Formula	Space group	Case	Theory	Remark	Result	measured
BeBr2	Ibam	-3.6% uniaxial strain along [001]	DFT (LDA)	-	volume 23.6 Å3/atom	unstrained BeBr2 (Ibam): volume 26.77 Å³/atom (diffraction)
Cd4S2SeTe	P3m1	-	DFT-PBEsol	-	volume 27.9 Å3/atom	-
orthorhombic Cd3ZnTe2Se2	Amm2, no. 38	uniaxial [001] strain of -2.4%	GLLB-SC	-	theoretical bandgap energy 1.14 eV	-
rock-salt ZrC	Fm-3m	-	DFT-PBEsol	-	C44 158.2 GPa	C44 159.3 GPa (single crystal, 298 K, carbon-deficient, ZrC0.89 to ZrC0.94)
hexagonal titanium arsenide	P6_3/mmc, no. 194	starting from the P63/mmc structure	DFT-PBE	-	average DOS within approximately ±0.2 eV of the Fermi level 0.471 states/eV per atom; G_VRH 71.79 GPa; modulus of elasticity (Hill average) 179.2 GPa; C11 182.6 GPa; C12 74.93 GPa; C13 89.71 GPa	-
1T-tin disulfide	-	uniaxial [1-100] strain of -3.6%	PBE+D3(BJ)	-	volume 22.2 Å3/atom	-
CdAs2SnS6	-	sheet	PET-MAD-S 1.6 (machine-learned potential)	-	enthalpy of formation -0.26 eV per atom	-
chalcopyrite magnesium silicon nitride	I-42d, no. 122	-1.2% (001) biaxial strain	DFT-r2SCAN	-	volume 10.5 Å3/atom	-
TiWNiCu	P4mm	-	DFT (LDA)	-	average DOS within approximately ±0.2 eV of the Fermi level 0.746 states/eV per atom; avg. Fermi velocity vF 2.605 10⁵ m/s	-
cubic SnSrTi2O6	Fm-3m, no. 225	-	MACE-MPA-0 (machine-learned potential)	-	volume 12.3 Å3/atom	-
B2 CoGa	-	-	DFT-PBE	-	theoretical bandgap energy 0.00 eV	-
ZrSi5N8	Pm	-	GFN1-xTB (tight binding)	doubtful	average electron effective mass 4.71 m0	-